Computed values

[HSEsol] MgWO4 in C2/c, sheet, 2 layers: calculated smallest direct gap = 5.561 eV; vs experimental value: bulk MgWO4 (wolframite, monoclinic, P2/c): band gap 4.06 eV
[LDA] CdZn3Se2Te2 in P3m1, (11-20) surface, 10.5 Å film: calculated smallest direct gap = 1.286 eV
[r2SCAN] MgCdS₂ (010) surface in Pmmn, 10.6 Å thick: calculated smallest direct gap = 2.006 eV
[PBEsol] Mg2ZnSSe2 in Cmc21: calculated smallest direct gap = 2.360 eV
[r2SCAN] RbInPo (001) surface in Cmcm, 11.0 Å thick: calculated smallest direct gap = 0.952 eV
[HSE06] Cs₄HgP₂ (112̄0) surface in R3̄m, 12.2 Å thick: calculated smallest direct gap = 1.001 eV
[HSE06+D3(BJ)] In₂Te₃ in P1, sheet, 1 layer thick: calculated smallest direct gap = 1.424 eV; vs experimental value: bulk In2Te3 (F-43m): smallest direct gap 1.14 eV (298 K)
[HSE06+D3(BJ)] ZrSn4S10 in C2/m, sheet, 2 layers: calculated smallest direct gap = 2.215 eV
[vdW-DF3-opt1] CsCaBr₃ (100) surface in Cmcm, 8.6 Å thick: calculated smallest direct gap = 3.389 eV
[HSE06] SrAg₂GeS₄ (001) surface in I222, 3.8 Å thick: calculated smallest direct gap = 2.943 eV
[HSE12] AgZnGaTe₃ in Cm: calculated smallest direct gap = 1.179 eV
[rVV10] AuNbS₃ in P2₁/m, sheet, thickness of 2 layers (remark: doubtful: the gap is so narrow that the bands may be crossed or inverted): calculated smallest direct gap = 0.303 eV
[HSE06] MgCd₃STe₃ (112̄0) surface in R3m, 4.5 Å thick: calculated smallest direct gap = 3.047 eV
[HSE06] SnS in P4/nmm, (100) surface, 10.4 Å film: calculated smallest direct gap = 1.081 eV; vs experimental value: bulk SnS (orthorhombic layered, Pnma): smallest direct gap 1.33 eV (single crystal, 300 K, spectroscopic ellipsometry)
[LDA] InAlSe₂ (100) surface in C2/c, 12.0 Å thick: calculated smallest direct gap = 0.447 eV
[HSEsol] Rb₂TeAt₆ (101) surface in I4/m, 13.5 Å thick: calculated smallest direct gap = 1.834 eV